{"formula": "Zn₂GeON₂", "sg": "I-4m2", "case": "temperature: 300, grain: 20", "xc": "DFT (r2SCAN)", "r2SCAN-BTE phonon thermal conductivity at room temperature, maximised over all directions [W/(m·K)]": 56.49, "isotope-pure κ_ph at room temperature, averaged over directions (BTE, r2SCAN) [W/(m·K)]": 57.67, "relative weight of four-phonon processes in the scattering of heat-conducting phonons at room temperature (r2SCAN Boltzmann transport) [%]": 6.6, "MFP below which phonons contribute 50% of κ_lat at room temperature (r²SCAN, BTE) [nm]": 251.9, "κ_lat along the a axis at room temperature from the phonon Boltzmann equation in r2SCAN [W/(m·K)]": 56.49, "BTE-calculated b-direction phonon thermal conductivity κ_ph at room temperature in r2SCAN [W/(m·K)]": 56.49}
{"formula": "Zr₄MgN₆", "sg": "C2/m", "case": "temperature: 300", "xc": "DFT (r2SCAN)", "r2SCAN-BTE phonon thermal conductivity at room temperature, maximised over all directions [W/(m·K)]": 5.84, "isotope-pure κ_ph at room temperature, averaged over directions (BTE, r2SCAN) [W/(m·K)]": 5.05, "relative weight of four-phonon processes in the scattering of heat-conducting phonons at room temperature (r2SCAN Boltzmann transport) [%]": 18.4, "MFP below which phonons contribute 50% of κ_lat at room temperature (r²SCAN, BTE) [nm]": 50.0, "κ_lat along the a axis at room temperature from the phonon Boltzmann equation in r2SCAN [W/(m·K)]": 4.38, "BTE-calculated b-direction phonon thermal conductivity κ_ph at room temperature in r2SCAN [W/(m·K)]": 5.13}
{"formula": "ZnBe2O3", "sg": "Imm2", "case": "temperature: 300", "xc": "DFT (r2SCAN)", "r2SCAN-BTE phonon thermal conductivity at room temperature, maximised over all directions [W/(m·K)]": 55.72, "isotope-pure κ_ph at room temperature, averaged over directions (BTE, r2SCAN) [W/(m·K)]": 45.98, "relative weight of four-phonon processes in the scattering of heat-conducting phonons at room temperature (r2SCAN Boltzmann transport) [%]": 3.6, "MFP below which phonons contribute 50% of κ_lat at room temperature (r²SCAN, BTE) [nm]": 152.7, "κ_lat along the a axis at room temperature from the phonon Boltzmann equation in r2SCAN [W/(m·K)]": 55.72, "BTE-calculated b-direction phonon thermal conductivity κ_ph at room temperature in r2SCAN [W/(m·K)]": 36.96}
{"formula": "spinel Sc₂ZnO₄", "xc": "DFT (r2SCAN)", "r2SCAN-BTE phonon thermal conductivity at room temperature, maximised over all directions [W/(m·K)]": 15.31}
{"formula": "zinc-blende GaSb", "sg": "F-43m", "xc": "r2SCAN+rVV10", "r2SCAN-BTE phonon thermal conductivity at room temperature, maximised over all directions [W/(m·K)]": 37.93}
{"formula": "TaBi₇O₁₆", "sg": "P-1", "case": "temperature: 300", "xc": "DFT (r2SCAN)", "r2SCAN-BTE phonon thermal conductivity at room temperature, maximised over all directions [W/(m·K)]": 4.20, "isotope-pure κ_ph at room temperature, averaged over directions (BTE, r2SCAN) [W/(m·K)]": 3.28, "relative weight of four-phonon processes in the scattering of heat-conducting phonons at room temperature (r2SCAN Boltzmann transport) [%]": 12.6, "MFP below which phonons contribute 50% of κ_lat at room temperature (r²SCAN, BTE) [nm]": 15.6, "κ_lat along the a axis at room temperature from the phonon Boltzmann equation in r2SCAN [W/(m·K)]": 3.25, "BTE-calculated b-direction phonon thermal conductivity κ_ph at room temperature in r2SCAN [W/(m·K)]": 3.32}
{"formula": "TiO₂", "sg": "C2/m", "case": "temperature: 300", "xc": "DFT (r2SCAN)", "r2SCAN-BTE phonon thermal conductivity at room temperature, maximised over all directions [W/(m·K)]": 8.58, "isotope-pure κ_ph at room temperature, averaged over directions (BTE, r2SCAN) [W/(m·K)]": 5.65, "relative weight of four-phonon processes in the scattering of heat-conducting phonons at room temperature (r2SCAN Boltzmann transport) [%]": 13.7, "MFP below which phonons contribute 50% of κ_lat at room temperature (r²SCAN, BTE) [nm]": 34.4, "κ_lat along the a axis at room temperature from the phonon Boltzmann equation in r2SCAN [W/(m·K)]": 3.82, "BTE-calculated b-direction phonon thermal conductivity κ_ph at room temperature in r2SCAN [W/(m·K)]": 8.58, "measured": "TiO2 (P42/mnm): thermal conductivity = 6.5 W/(m K) (in the basal plane, 295 K, time-domain thermoreflectance)"}
{"formula": "ZrMg₄N₄", "sg": "Cmcm", "case": "temperature: 300", "xc": "DFT (r2SCAN)", "r2SCAN-BTE phonon thermal conductivity at room temperature, maximised over all directions [W/(m·K)]": 21.98, "isotope-pure κ_ph at room temperature, averaged over directions (BTE, r2SCAN) [W/(m·K)]": 19.65, "r2SCAN four-phonon scattering fraction for heat-carrying modes at room temperature [%]": 2, "MFP below which phonons contribute 50% of κ_lat at room temperature (r²SCAN, BTE) [nm]": 92.1, "κ_lat along the a axis at room temperature from the phonon Boltzmann equation in r2SCAN [W/(m·K)]": 18.83, "BTE-calculated b-direction phonon thermal conductivity κ_ph at room temperature in r2SCAN [W/(m·K)]": 16.35}